hexagonal O₃TiZn, point defect Re_{Ti}, 1 in 8
functional: PBEsol
remark: doubtful
calculated largest energy gap near the Fermi level: 1.974 eV
expt.: undoped O3TiZn (R-3): band gap = 3.06 eV

β-GaS in P6₃/mmc
functional: B3PW91
calculated largest energy gap near the Fermi level: 2.830 eV
calculated occupied-unoccupied gap: 2.830 eV
expt.: band gap = 2.52 eV (layered hexagonal, photoconductivity spectroscopy)

trigonal HgSe₂Te₄Zn₅ in P3, point defect Hg_{Zn}⁰ (next to 2 Se and 2 Te), 36-atom cell
functional: HSE06
calculated largest energy gap near the Fermi level: 1.314 eV
calculated occupied-unoccupied gap: 1.314 eV

monoclinic SSeSi in C2/m, point defect As_{S}, 6.25% As
functional: HSE06+D3
calculated largest energy gap near the Fermi level: 1.723 eV
calculated occupied-unoccupied gap: 1.723 eV
M_tot per cell: 1 μB
largest local spin magnetic moment μ_spin: 0.379 μB

rhombohedral CdO₄U in R3̄m, point defect Ag_{Cd}, 1 in 4
functional: PBEsol
calculated largest energy gap near the Fermi level: 1.115 eV
calculated occupied-unoccupied gap: 0.270 eV

orthorhombic Ag₃AsSe₄ in Pmn2₁, point defect Bi_{As}, 1 in 4
functional: rev-vdW-DF2
calculated largest energy gap near the Fermi level: 0.763 eV
calculated occupied-unoccupied gap: 0.030 eV

trigonal Ba₂BrH₃ in P3̄m1, point defect O_{H} (12-fold site), 8.33% O
functional: r2SCAN+D3(BJ)
remark: doubtful: the moment doesn't fit the electron count, so bands are partly filled on this k-mesh
calculated largest energy gap near the Fermi level: 2.844 eV
calculated occupied-unoccupied gap: 0.000 eV

orthorhombic LiO₄Rb₂V in Cmc2₁, point defect Vac_{Rb}⁰ (7-fold site), 32-atom cell
functional: DD-RSH-CAM
calculated largest energy gap near the Fermi level: 3.455 eV
M_tot per cell: 1 μB
largest local spin magnetic moment μ_spin: 0.583 μB
expt.: undoped LiO4Rb2V (orthorhombic Cmc21): band gap = 3.8 eV (powder, UV-vis-NIR diffuse reflectance)

monoclinic BiGaO₃ in P2₁/c, point defect V_{Ga}⁰, 40-atom cell
functional: HSE06
calculated largest energy gap near the Fermi level: 1.696 eV
calculated occupied-unoccupied gap: 0.890 eV
M_tot per cell: 1 μB
largest local spin magnetic moment μ_spin: 0.216 μB

ferroelectric LiNbO₃, point defect Bi_{Li}, 1 in 8
functional: AM05
remark: doubtful: the moment doesn't fit the electron count, so bands are partly filled on this k-mesh
calculated largest energy gap near the Fermi level: 2.365 eV
calculated occupied-unoccupied gap: 0.000 eV
expt.: undoped LiNbO3 (R3c): optical gap = 3.85 eV (single crystal, congruent composition, absorption edge at 322 nm)

Rb2ReFCl5 in I4mm, neutral Re vacancy, 36-atom cell
functional: PBEsol
calculated largest energy gap near the Fermi level: 0.274 eV
calculated occupied-unoccupied gap: 0.000 eV

triclinic KO₄S in P1̄, point defect F_{O} (site 4 of 4), 1 in 16
functional: LDA
calculated largest energy gap near the Fermi level: 3.619 eV
calculated occupied-unoccupied gap: 0.111 eV

BaTa2O6 in P4/mmm, neutral O vacancy (6-fold site), 36-atom cell
functional: HSE06
remark: doubtful: the moment doesn't fit the electron count, so bands are partly filled on this k-mesh
calculated largest energy gap near the Fermi level: 2.806 eV
calculated occupied-unoccupied gap: 0.000 eV
M_tot per cell: 1 μB
largest local spin magnetic moment μ_spin: 0.030 μB
expt.: undoped BaTa2O6 (orthorhombic): band gap = 4.1 eV

orthorhombic As₂Ga₃P in C222₁, point defect As_{Ga}⁰ (next to 2 As and 2 P), 24-atom cell
functional: HISS
calculated largest energy gap near the Fermi level: 0.219 eV
calculated occupied-unoccupied gap: 0.167 eV

rhombohedral Al₂InN₃ in R3, point defect V_{Al}⁰ (site 2 of 2), 24-atom cell
functional: r2SCAN+D4
calculated largest energy gap near the Fermi level: 0.804 eV
calculated occupied-unoccupied gap: 0.280 eV

TeZn
functional: PBEsol+U
calculated largest energy gap near the Fermi level: 1.443 eV
calculated occupied-unoccupied gap: 1.443 eV
expt.: band gap = 2.2 eV (cubic, 298 K)

orthorhombic AsCaMgPSr in Cmc2₁
functional: r2SCAN
calculated largest energy gap near the Fermi level: 1.537 eV
calculated occupied-unoccupied gap: 1.537 eV

Rb2Ag2GeS4 in C2/c
functional: HSE12
calculated largest energy gap near the Fermi level: 3.453 eV
calculated occupied-unoccupied gap: 3.453 eV

cubic Li₃NbO₄ in I4̄3m
functional: MS0
calculated largest energy gap near the Fermi level: 4.559 eV
calculated occupied-unoccupied gap: 4.559 eV

monoclinic Cd₄Hg₂Se₅Te in Cm, point defect V_{Hg}⁰ (next to 3 Se and 1 Te), 36-atom cell
functional: r2SCAN
calculated largest energy gap near the Fermi level: 0.679 eV
calculated occupied-unoccupied gap: 0.000 eV

orthorhombic BaSi₂, point defect Fe_{Si} (site 1 of 3), 1 in 32
functional: PBEsol
calculated largest energy gap near the Fermi level: 0.227 eV
calculated occupied-unoccupied gap: 0.227 eV
expt.: undoped BaSi2 (Pnma): band gap = 1.24 eV (diffuse reflectance)

rhombohedral Ga₇Te₁₀ in R32, point defect Fe_{Te} (site 1 of 5), 1 in 20
functional: r2SCAN0
remark: doubtful
calculated largest energy gap near the Fermi level: 2.082 eV
calculated occupied-unoccupied gap: 2.082 eV

anorpiment (As2S3) in P-1, Sb substituting for S (site 5 of 6), 1 in 24
functional: LDA
remark: doubtful
calculated largest energy gap near the Fermi level: 0.915 eV
expt.: undoped As2S3 (phase not stated): band gap = 2.5 eV (single crystal, indirect, optical absorption)

hexagonal CdTe, point defect Sn_{Te}, 1 in 18
functional: HSE06
calculated largest energy gap near the Fermi level: 0.499 eV
calculated occupied-unoccupied gap: 0.499 eV
M_tot per cell: 2 μB
largest local spin magnetic moment μ_spin: 0.451 μB
expt.: CdTe (P63mc): band gap = 1.47 eV (film, UV-Vis absorption)

Cd3Zn5S4Te4 in P3m1
functional: HSE06
calculated largest energy gap near the Fermi level: 0.635 eV
calculated occupied-unoccupied gap: 0.635 eV

tetragonal Al₂Te₄Zn in P4̄2m
functional: HSE06
calculated largest energy gap near the Fermi level: 2.346 eV
calculated occupied-unoccupied gap: 2.346 eV

CuInTe2 in I-42d, Zr substituting for Cu, 1 in 8
functional: DD-RSH-CAM
remark: doubtful
calculated largest energy gap near the Fermi level: 0.283 eV
M_tot per cell: 1 μB
largest local spin magnetic moment μ_spin: 0.443 μB
expt.: undoped CuInTe2 (chalcopyrite, I-42d): band gap = 0.95 eV (298 K)

tetragonal P₄SiSnZn₂ in I4̄, point defect Ge_{P}, 1 in 16
functional: HSE06
calculated largest energy gap near the Fermi level: 1.212 eV
calculated occupied-unoccupied gap: 0.000 eV

K2NiF4-type F₄K₂Zn, point defect Oᵢ⁰, 35-atom cell
functional: GW (G0W0 from r2SCAN)
calculated largest energy gap near the Fermi level: 8.233 eV
calculated occupied-unoccupied gap: 8.233 eV

zircon LuO₄V
functional: PBE0
calculated largest energy gap near the Fermi level: 5.244 eV
calculated occupied-unoccupied gap: 5.244 eV
expt.: optical gap = 3.76 eV (at an unstated temperature, by optical absorption, on a single crystal)

tetragonal Ga₂S₂Te in I4₁md, point defect Sn_{Te}, 1 in 6
functional: HISS
remark: doubtful
calculated largest energy gap near the Fermi level: 1.375 eV

Hf₄Se₈Te₂Zr, nanosheet
functional: HSE06
calculated largest energy gap near the Fermi level: 0.444 eV
calculated occupied-unoccupied gap: 0.444 eV